Calculated properties

When AlTa2Zr3 (space group #65) is calculated with DFT-PBEsol, the V/N is 20 Å^3/atom.
We ran TM on TiNbAu (space group P4/nmm) and found that its V/N is 17 Å^3/atom.
We ran SevenNet-0 (machine-learned potential) on ordered Cs0.25K0.25Rb0.5BrF (space group #38) and found that its V/N is 29 Å^3/atom.
We ran PET-MAD-S 1.6 (machine-learned potential) on CoLaO6Po (space group #149) (+3% (0001) biaxial strain) and found that its V/N is 14 Å^3/atom.
When BiCuZn (space group #216) is calculated with hybrid DFT (HSE06), the V/N is 21 Å^3/atom.
We ran PET-MAD-S 1.6 (machine-learned potential) on chalcopyrite CuInSe2 (-1.6% axial strain in the [110] direction) and found that its V/N is 24 Å^3/atom. In the lab, unstrained CuInSe2 (I-42d) shows a volume of 24.30 Å³/atom (293 K, diffraction).
We ran r²SCAN+D3(BJ)-ATM on BaCu2SeTe3Ti (space group #1) and found that its V/N is 30 Å^3/atom.
When GeHfO6Sn (space group #149) is calculated with DFT-PBEsol, the V/N is 11 Å^3/atom.
We ran SevenNet-0 (machine-learned potential) on cubic MgO2 (-1.5% (001) biaxial strain) and found that its V/N is 10 Å^3/atom.
When ordered CaSe0.8Te0.2 (space group #87) (-3% (001) biaxial strain) is calculated with WC, the V/N is 25 Å^3/atom.
We ran r²SCAN+rVV10 on MnOZr3 (space group #221) (-3% axial strain in the [110] direction) and found that its V/N is 17 Å^3/atom.
When Ga2InP3 (space group #119) (P = 2 GPa) is calculated with GFN1-xTB (tight binding), the V/N is 23 Å^3/atom.
We ran r²SCAN+D3(BJ) on HfSSe (space group #164) and found that its V/N is 24 Å^3/atom.
We ran MACE-MPA-0 (machine-learned potential) on AlLaSi (space group #187) and found that its V/N is 23 Å^3/atom.
When CsNbRb2Se3Te (space group #8) (+2% axial strain in the [010] direction) is calculated with DFT (r2SCAN), the V/N is 40 Å^3/atom.
We ran hybrid DFT (HSE06) on ordered MgHf0.5Ti0.5O3 (space group #146) and found that its V/N is 11 Å^3/atom.
We ran hybrid DFT (HSE06) on Ga3PAs2 (space group I-4m2) and found that its V/N is 22 Å^3/atom.
When rock-salt BaTe (space group #225) is calculated with PBEsol0, the V/N is 42 Å^3/atom. Measurements on it find a volume of 42.62 Å³/atom (diffraction).
When trigonal BaSi2 (space group #164) (+1.5% (0001) biaxial strain) is calculated with HSEsol, the V/N is 25 Å^3/atom. When unstrained BaSi2 (P-3m1) is measured, the volume is 25.20 Å³/atom (diffraction).
When ordered Ga0.5Al0.5P0.5Sb0.5 (space group #160) is calculated with DFT (LDA), the V/N is 24 Å^3/atom.
When SnGe5 (space group P3m1) (at 1.5 GPa) is calculated with hybrid DFT (HSE06), the V/N is 24 Å^3/atom.
When AsAu3 (space group #221) is calculated with optB88-vdW, the V/N is 30 Å^3/atom.
When Mo2Se2Te4W (space group #156) (+1% (0001) biaxial strain) is calculated with optB88-vdW, the V/N is 26 Å^3/atom.
When Al2AsO8Ta (space group #65) is calculated with AM05, the V/N is 10 Å^3/atom.